[DFT-PBEsol] Y3C, (11-20) thin film, ≈7 Å thick, Y → Lu substitution at the outermost Y sites: work function = 2.98 eV
[hybrid DFT (HSE06)] Au3Ag8 (C2/m), (100) surface, 8.7 Å film (remark: doubtful: it includes the strain energy of another functional's geometry): surface energy = 0.94 J/m²
[MACE-MPA-0 (machine-learned potential)] InAl4Cu3Ni2 (Cm): bulk modulus = 118 GPa
[DFT (r2SCAN)] CuPd2Sc3 (P4/mmm), (110) slab, t_film = 9.2 Å (remark: doubtful): density of states within about 0.2 eV of the Fermi level = 0.648 states/eV per atom
[rVV10] Hf2S3Se (Pm), two-dimensional structure, 3L: calculated smallest direct gap = 0.931 eV
[DFT (r2SCAN)] tetragonal hafnium(IV) oxide, (101) slab, t_film = 5.8 Å: calculated smallest direct gap = 5.054 eV; vs experimental value: bulk HfO2 (monoclinic, P21/c): smallest direct gap 5.61 eV (powder, 300 K, diffuse reflectance)
[hybrid DFT (HSE06)] Bi2ZnF12, oxygen substitutional on fluorine (OF) (site 2 of 6) in a sheet, 8.33% O substitution (remark: doubtful: two programs disagree under PBEsol): lattice constant a = 5.314 Å, lattice constant b = 5.576 Å, height between the outermost atoms = 7.591 Å, change in area per atom = 0.198 %
[rVV10] Ca2HgBr6 (C2/m): electron effective mass = 0.34 electron masses
[DFT-PBEsol] Nb3S4 (P63/m), Fe substituting for Nb, 8.33% Fe: density of states within about 0.4 eV of the Fermi level = 0.405 states/eV per atom, spin polarisation near the Fermi level = 0.30 %, net spin moment of the cell = 2.085 μB, largest spin moment on one atom = 2.272 μB
[PET-MAD-S 1.6 (machine-learned potential)] SnZn8Mg3 (P3m1), neutral zinc on the magnesium site (ZnMg) (next to 3 Mg, 1 Sn and 12 Zn), 36-site supercell, all Δμ = 0 relative to the elemental phases: formation energy = 0.69 eV
[DFT (r2SCAN)] lutetium sesquioxide (Lu2O3) (R-3c), (0001) slab, t_film = 9.8 Å: surface energy = 1.77 J/m²
[HISS+SOC] Ga4In2As3Sb3 (P31m), (10-10) slab, t_film = 12.7 Å: calculated band gap = 1.30 eV